- Ru6CoNi3 (P4mm), ε_biax = -3.6% in the (001) plane, all other strains zero: PBEsol density of electronic states g(E) within roughly 0.2 eV on either side of the Fermi level 1.239 states/eV per atom, near-EF spin polarization -2.92 %, strain energy 75.19 meV per atom, mean in-plane stress (negative in compression) -29.87 GPa
- Fe3Co2Pt6Ni (Amm2), pressurized to 3 GPa: r2SCAN magnetic moment per atom 1.39 μB per atom
- Sr3TiGeO7 (I4mm), in the unit cell of Sr3TiSnO7: LDA computed energy band gap 1.61 eV
- BeHgPbSe4 (I-4): r2SCAN+D3(BJ) computed Eg^dir 0.395 eV
- MgRuCo2C (P4/mmm): optPBE-vdW (remark: doubtful: it includes the strain energy of another functional's geometry) ΔEf -0.04 eV/atom
- ZrSn2S6 (P-31m), P-31m configuration, 67% heteroatomic pairs: HSE06+D3 computed energy band gap 1.61 eV
- PbZn4S3Se2 (Imm2): HSE06 unit-cell parameter a 3.978 angstrom, lattice parameter b 4.023 angstrom, c-axis lattice parameter 29.72 angstrom, density 5.048 g/cm³, mean nearest-neighbour distance 2.437 angstrom
- MoPdSi (Pnma): r2SCAN (remark: without LO-TO splitting) top zone-centre optical mode 398 cm^-1
- SrRuO3 (SRO) (P63mc): PBEsol computed energy band gap 0.00 eV; vs experiment: SrRuO3 (Pnma): band gap = 0 eV (a metal, no gap)
- Ru2FeAl (Fm-3m), biaxially strained by -1.6% in the (110) plane: MACE-MPA-0 (machine-learned potential) (remark: not the ground state) volume per atom 13.2 Å³/atom
- Zn5SeTe4 (I-4m2): PBEsol harmonic average of the effective mass of holes over crystal directions 0.194 m_0
- SnSiP2 (I-42d): PET-MAD-S 1.6 (machine-learned potential) ΔEf 0.06 eV/atom
- AuTaF6 (P42/mcm), in the unit cell of AgTaF6: r2SCAN0+SOC computed Eg^dir 4.256 eV
- C20H20F6O4PS12 (P-1): rVV10 volume per atom 11.7 Å³/atom; vs experiment: volume = 12.20 Å³/atom (293 K, diffraction)
- CBr4N2S3 (Pna21): rVV10 min. optical phonon freq. at Γ (imag. as negative) 29.26 cm^-1
- Mg3N2 (P63/mmc): PBEsol single-crystal elastic constant C33 213.5 GPa, single-crystal elastic constant C44 84.48 GPa, polycrystalline Poisson's ratio ν (Hill average) 0.232, vL (polycrystal) 8.898 km/s, S-wave velocity of the polycrystalline material 5.256 km/s, θD from elastic constants 745.7 K
- Na2PbSiSe4 (I-42m): WC harmonic average of the effective mass of holes over crystal directions 0.674 m_0
- YTi2Ir2 (I4/mmm): PET-OMat-S (machine-learned potential) (remark: without LO-TO splitting) top zone-centre optical mode 297 cm^-1
- RuN3O3Br (P63mc): LAK (remark: doubtful) harmonic average of the effective mass of holes over crystal directions 2.309 m_0
- K3AsP2 (C2/c): r2SCAN ΔEf -0.43 eV/atom
- Ti2Pt3S3Se7 (P3m1), pressurized to 4 GPa: rev-vdW-DF2 density of electronic states g(E) within roughly 0.4 eV on either side of the Fermi level 0.341 states/eV per atom
- wolframite-type manganese molybdate, ε_biax = -2.25% in the (001) plane, all other strains zero: MS-PBEl magnetic moment per atom 0.83 μB per atom
- MnCr2SiSe6 (R3), biaxially strained by -1% in the (0001) plane: PBEsol computed energy band gap 0.00 eV
- CoGa2O6 (Pnnm), no spin: BEEF-vdW density of electronic states g(E) within roughly 0.4 eV on either side of the Fermi level 0.941 states/eV per atom
- Fe2O (P-3m1): r2SCAN+rVV10 magnetic moment per atom 2.27 μB per atom
- Pd4Ag3Sn2 (C2/m): vdW-DF-cx computed energy band gap 0.00 eV
- PbMg2Cl6 (P-31m), +3.38% shear strain between [1-100] and [11-20]: HSE06+BSE median of the energy distribution of optical transitions 6.882 eV
- PtTi4Al5 (P4/m), +2.4% axial strain in the [001] direction: r2SCAN computed energy band gap 0.00 eV
- Ni12MgSi3 (P4/mmm): PBEsol+SOC magnetic moment per atom 0.07 μB per atom
- CrF6 (chromium hexafluoride) (R-3), ε_biax = +1.5% in the (11-20) plane, all other strains zero: HSE06 computed Eg^dir 3.470 eV
- ZrPt6Cu (P4/mmm): EAM (force field) volume per atom 15.5 Å³/atom
- SrTiO3 (strontium titanate) (Amm2): PBEsol ΔEf -3.28 eV/atom; vs experiment: SrTiO3 (perovskite, Pm-3m): formation enthalpy = -1653 kJ/mol (galvanic cell measurements)